{"formula": "FeBaO3", "sg": "No. 221", "xc": "DFT (r2SCAN)", "net spin moment [Bohr magnetons per atom]": 0.80, "expt.": "saturation moment per atom 0.7 μB (cubic perovskite, powder, in a saturating field, magnetisation)"}
{"formula": "Ga2Fe6C", "sg": "No. 123", "xc": "HSE12s", "net spin moment [Bohr magnetons per atom]": 1.99}
{"formula": "Cu2NiFe", "sg": "No. 119", "xc": "hybrid DFT (HSE06)", "net spin moment [Bohr magnetons per atom]": 1.02}
{"formula": "WFeB4", "sg": "No. 71", "xc": "hybrid DFT (HSE06)", "net spin moment [Bohr magnetons per atom]": 0.75}
{"formula": "CdVI4", "sg": "No. 12", "xc": "r2SCAN+D3(BJ)", "net spin moment [Bohr magnetons per atom]": 0.50}
{"formula": "SnNi8", "sg": "No. 139", "xc": "SOGGA", "net spin moment [Bohr magnetons per atom]": 0.26}
{"formula": "GaMn2Ti", "sg": "No. 225", "case": "-1.2% biaxial strain parallel to (001)", "xc": "DFT (PBEsol)", "net spin moment [Bohr magnetons per atom]": 0.73}
{"formula": "MnAlF5", "sg": "Immm", "case": "+2.4% biaxial strain in the (100) plane, other dimensions held", "xc": "mTASK", "net spin moment [Bohr magnetons per atom]": 0.71}